First-principles data

We ran r²SCAN+rVV10 on C26H38N6S2 (#2) and found that its C11 is 23.1 GPa, its C12 is 9.9 GPa, its C13 is 9.6 GPa, its C22 is 14.9 GPa, its C23 is 11.3 GPa and its C33 is 17.0 GPa.

When ordered LaTe0.5Se0.125S0.375 (#166) is calculated with r²SCAN+rVV10, the unscreened Drude plasma frequency ħω_p is 2.19 eV, the minimum Drude plasma frequency over polarization directions is 1.29 eV, the lowest volume plasmon energy Ep is 11.04 eV, the −ε1/ε2 at 633 nm is 0.31, the solar energy absorption of an opaque layer is 51 % and the T_vis of a 10 nm film is 74 %.

When C7H11NO7 (P21) is calculated with r²SCAN + SOC, the VB spin splitting is 0.00 meV and the CB spin splitting is 0.00 meV.

We ran r²SCAN shifted to the HSE06 gap on Cr8FeS16Zn3 (#160) and found that its refractive index n (λ → ∞) is 2.72, its high-frequency relative permittivity is 7.40, its n at 589 nm is 3.27, its birefringence Δn at long wavelengths is 0.055, its Δn(589 nm) is 0.460 and its E_onset (direct absorption, α = 1/μm) is 2.05 eV.

We ran r²SCAN on Al2Ba2Sn2Sr (#71) and found that its reflectance at a wavelength of 450 nm is 46 %, its reflectance at a wavelength of 550 nm is 44 %, its reflectance at a wavelength of 633 nm is 44 % and its reflectance at a wavelength of 650 nm is 44 %.

When C12H12N8NiO (P-1) is calculated with r²SCAN+rVV10, the valence-band separation Ev1 − Ev2 within the VBM spin channel is 0.11 eV and the E_VBM − E_VBM(opposite spin) is 0.01 eV.

When IrPtSc2 (#123) is calculated with r²SCAN, the reflectance at a wavelength of 450 nm is 28 %, the reflectance at a wavelength of 550 nm is 50 %, the reflectance at a wavelength of 633 nm is 62 % and the reflectance at a wavelength of 650 nm is 64 %.

When CrIn5Mg (#123) is calculated with r²SCAN, the λ at the reflectance dip is 600 nm and the reflectivity at the dip wavelength is 72 %.

We ran r²SCAN on ScPd7As2 (I4/mmm) and found that its ε2^inter(3 eV) is 11 and its ε2^inter(5 eV) is 7.4.

We ran r²SCAN on BaGa2O3S (Imm2) and found that its Vzz(Ga) is 5.09 ×10²¹ V/m², its η of the EFG at Ga is 0.85, its magnitude of CQ(Ga) is 21.1 MHz, its highest ν_NQR(Ga) is 11.7 MHz, its Vzz(S) is -8.76 ×10²¹ V/m² and its η of the EFG at S is 0.79.

We ran r²SCAN on Ba3MoO9Yb2 (#164) and found that its ΔE_hull is 0.0 meV atom⁻¹, its crystal binding energy relative to isolated atoms is 5.83 eV per atom, its mass density is 7.35 g/cm^3 and its DFT+SOC formation energy is -3.085 eV per atom.

We ran HSE on CsRb2CeF6 (P21/c) and found that its highest Ce on-site moment magnitude within atom-centered spheres is 0.93 Bohr magnetons.

When F4FrSc (#63) is calculated with r²SCAN, the energy separation ΔE to the next valence band is 0.00 eV.

When Hf3Ni4P4 (#71) is calculated with r²SCAN, the reflectance at a wavelength of 450 nm is 43 %, the reflectance at a wavelength of 550 nm is 47 %, the reflectance at a wavelength of 633 nm is 48 % and the reflectance at a wavelength of 650 nm is 50 %.

When Ba2CaH6 (P-3m1) is calculated with HSE, the calculated Eg^dir is 3.41 eV and the calculated Eg^SOC is 3.05 eV.

When the 151Eu Mössbauer resonance in C12H12EuNaO12 (#20) is calculated with r²SCAN+rVV10, the Eu isomer shift relative to EuF3 is 1.5 mm/s.

When Cu3Al (P4/mmm) is calculated with r²SCAN, the V/N is 12 Å3/atom.

We ran r²SCAN on BaGeIrZn2 (#123) and found that its 5p orbital population per Ba atom (occupied states) is 6.0, its centre of gravity of the occupied Ba 5p states with respect to the Fermi energy is -14.22 eV, its 5d orbital population per Ir atom (occupied states) is 8.4, its centre of gravity of the occupied Ir 5d states with respect to the Fermi energy is -3.58 eV, its 3d orbital population per Zn atom (occupied states) is 10 and its centre of gravity of the occupied Zn 3d states with respect to the Fermi energy is -7.57 eV.

When Na2O7P2Yb (#2) is calculated with r²SCAN, the 2p orbital population per O atom (occupied states) is 4.7 and the occupied O 2p band center relative to the valence band maximum is -7.81 eV.

When GaTe (R-3m) is calculated with HSE, the calculated bandgap is 0.8 eV. In experiments on GaTe (monoclinic layered, C2/m), the band gap is 1.66 eV (photoluminescence).

When C14H9Cl2NO5 (#2) is calculated with r²SCAN+rVV10, the effective electron mass at 16° to the a direction is 19 mₑ and the electron effective mass along an axis tilted 10 degrees from [10−1] is 46 mₑ.

We ran r²SCAN on CrMn (#221) and found that its magnetisation μ0M is 0.30 T and its spin polarization at the Fermi level is -2 %.

We ran r²SCAN on Mo3Ta (#129) and found that its volume-normalised absorption cross-section of a small spherical particle in water over 400–700 nm is 9.9 μm²/μm³ and its volume-normalised absorption cross-section of a small spherical particle in water over 700–1350 nm is 3.8 μm²/μm³.

We ran HSE on Ba3O9Sc2Zr (#164) and found that its calculated bandgap is 0.0 eV.